Calculated properties

MgLi6Cl8 Suzuki phase
functional: GGA-PBEsol
mean atomic volume: 17.7 Å^3/atom

trigonal LuYLa2O6 [P3m1, #156], (0001) biaxial strain, ε = -0.75%
functional: GGA-PBEsol
lattice constant a: 3.727 Å
length of lattice vector c: 11.87 Å
volumetric mass density: 7.420 g/cm^3
average nearest-neighbor distance: 2.278 Å
smallest first-neighbour distance of lutetium: 2.128 Å
longest Lu bond length in the first coordination shell: 2.186 Å

tetragonal Ti3CaSr2O9 [P4/mmm, #123], external pressure of 1.5 GPa
functional: LAK
conduction-band effective mass: 0.62 m_e

InBiSeTe2, two-dimensional crystal
functional: rSCAN
conduction-band effective mass: 0.27 m_e

trigonal Lu2YF9 [P-3m1, #164], under uniaxial strain of +1% in the [11-20] direction
functional: GGA-PBEsol
remark: doubtful
mean atomic volume: 14.0 Å^3/atom

CuAuO2 [R-3m], at 4 GPa
functional: GGA-PBE
mean atomic volume: 11.9 Å^3/atom

tetragonal Zn2Gd2SiO7 [P-42_1m, #113]
functional: PBE+U
net spin moment: 1.17 Bohr magnetons per atom

Y3Sc2InN6 [Pm], +3.6% shear strain between [100] and [010]
functional: GGA-PBE
hole eff. mass (directional harmonic avg.): 0.440 m_e

trigonal barium antimonate (BaSb2O6) [P-31m, #162], +2.4% (0001) biaxial strain, out-of-plane dimension fixed
functional: r2SCAN meta-GGA
remark: without LO-TO splitting
highest optical phonon frequency at Γ: 639 1/cm

trigonal titanium dioxide (TiO2) [P3_221, #154]
functional: PET-OMat-S+D3(BJ) (machine-learned potential)
mean atomic volume: 19.9 Å^3/atom
lab value: TiO2 (P42/mnm): volume 10.39 Å³/atom (300 K, diffraction)

rhombohedral Sn2Si2CGe3 [R3m, #160]
functional: DFT-LDA
mean atomic volume: 20.9 Å^3/atom

monoclinic Sn2GeSi3N8 [Pm, #6], under uniaxial strain of -3.6% in the [001] direction
functional: GGA-PBE
lattice constant a: 8.155 Å
b-axis length: 3.122 Å
length of lattice vector c: 7.880 Å
volumetric mass density: 4.714 g/cm^3
average nearest-neighbor distance: 1.800 Å
smallest first-neighbour distance of tin: 1.996 Å

MnP-type nickel monosilicide [Pnma, #62], (001) biaxial strain, ε = +2.4%
functional: GGA-PBE
mean density of states in a window of roughly ±0.2 eV centred on E_F: 0.248 states/eV per atom

PbHF [F-43m]
functional: GGA-PBE
remark: doubtful; without LO-TO splitting
highest optical phonon frequency at Γ: 603 1/cm

MgAg2SiS4 [Pmn21]
functional: PET-OMat-S (machine-learned potential)
wavenumber of the lowest-lying optical phonon at the Brillouin zone centre (negative if imaginary): 36.37 1/cm

rhombohedral In4NP2As [R3m, #160]
functional: GFN1-xTB (tight binding)
mean atomic volume: 24.4 Å^3/atom